Ir₃Rh (space group Pm-3m) | DFT-HSE06 (remark: without LO-TO splitting) | maximum zone-center phonon frequency (no LO-TO splitting) 220 cm^-1
Ir₂In₂Al (space group C2/m) | DFT-HSE06 | volume 17.6 A^3/atom
ScPO₄ (space group Cmmm) | DFT-r2SCAN | electron effective mass m* 0.55 m_e
Z phase (TaCrN), +1.5% (001) biaxial strain, out-of-plane dimension fixed | DFT-PBEsol | calculated E_gap 0.00 eV
In₃BAs₃Sb (space group Pm) | PET-MAD-S 1.6 (machine-learned potential) | minimum optical phonon frequency ω_min at the Γ point (imaginary modes negative) 33.85 cm^-1
Na₂RbPS₄ (space group I-42m) | DFT-PBEsol | volume 25.4 A^3/atom
LaAg4In2 (space group I4/mmm) | DFT-PBEsol | C33 154.8 GPa | C44 25.11 GPa | Voigt-Reuss-Hill Poisson ratio ν_VRH 0.335 | polycrystalline longitudinal sound velocity 3.758 km/s | transverse elastic wave velocity in the polycrystal 1.871 km/s | Debye temperature from elastic constants 227.9 K
Ba₂SrCaO₄ (space group P2/m), +5.4% shear, axes [100] and [010] | DFT-HSE06 | calculated E_gap 3.57 eV
BaAgSn (space group C2) | DFT-r2SCAN | lattice parameter a 9.630 Å | length of lattice vector b 8.699 Å | cell length c 5.088 Å | density ρ 6.679 g/cm³ | average distance from each atom to its closest neighbor 3.117 Å | average nearest-neighbor distance around Ba (CN = 12) 3.599 Å
TiSn3C4 (space group P3m1) | PBEsol+DMFT | largest lasting magnetic moment of any d shell in the paramagnetic regime 0.000 Bohr magnetons | maximum instantaneous local moment of a d shell 1.444 Bohr magnetons
CGe₁₂Si₃ (space group P3m1) | rVV10 | electronic DOS in a window of about ±0.4 eV centered on the Fermi energy 0.079 states/eV per atom
BaCaCu4Si4N2 (space group Cmmm) | PET-OMAD-S (machine-learned potential) | shear modulus (VRH average) 40.52 GPa | E_Hill 107.3 GPa | highest Γ-point phonon frequency of the simulation cell 994.0 cm^-1 | Voigt-Reuss-Hill Poisson ratio ν_VRH 0.325 | polycrystalline longitudinal sound velocity 5.518 km/s | transverse elastic wave velocity in the polycrystal 2.812 km/s
ZnInPS (space group R3m) | DFT (LDA) | heat of formation -0.50 eV atom⁻¹
Zr3GeO8 (space group Pmmm) | DFT-PBEsol | volume 12.0 A^3/atom [observed: Zr3GeO8 (I-42m): volume = 10.91 Å³/atom (diffraction)]
Hg2Zn2S3Se (space group R3m) | Stillinger-Weber (force field) | C44 27.07 GPa | Voigt-Reuss-Hill Poisson ratio ν_VRH 0.329 | polycrystalline longitudinal sound velocity 4.258 km/s | transverse elastic wave velocity in the polycrystal 2.150 km/s | Debye temperature from elastic constants 251.4 K
CuAl (space group Amm2) | DFT-r2SCAN | calculated E_gap 0.00 eV [observed: CuAl (C2/m): band gap = 0 eV (metallic, no gap)]
LiIrSe2 (space group R-3m) | r2SCAN+D3(BJ) (remark: doubtful) | average high-frequency dielectric constant 11.51 | direction-averaged n(0) 3.393
Ruddlesden-Popper Ba₄Pb₃O₁₀ | DFT-HSE06 | calculated minimum vertical band gap 1.270 eV
rocksalt SnTe (space group Fm-3m), +2% strain applied along the [110] axis | PET-MAD-S 1.6 (machine-learned potential) | minimum optical phonon frequency ω_min at the Γ point (imaginary modes negative) -34.05 cm^-1
Ta₂W₄Ti (space group R-3m) | PET-MAD-S 1.6 (machine-learned potential) | C44 69.47 GPa | Voigt-Reuss-Hill Poisson ratio ν_VRH 0.325 | polycrystalline longitudinal sound velocity 4.195 km/s | transverse elastic wave velocity in the polycrystal 2.136 km/s | Debye temperature from elastic constants 279.8 K
MoPtGe (space group P2₁/m) | DFT-HSE06 | minimum optical phonon frequency ω_min at the Γ point (imaginary modes negative) 84.83 cm^-1
CaBi₂HfO₆ (space group R3) | DFT-HSE06 | minimum optical phonon frequency ω_min at the Γ point (imaginary modes negative) 73.59 cm^-1
Ir₂Ni₂GeSi (space group P4mm) | DFT-HSE06 | electronic DOS in a window of about ±0.2 eV centered on the Fermi energy 0.585 states/eV per atom
Sn₂PbSiO₈ (space group Cmmm) | r2SCAN+rVV10 | electron effective mass m* 0.20 m_e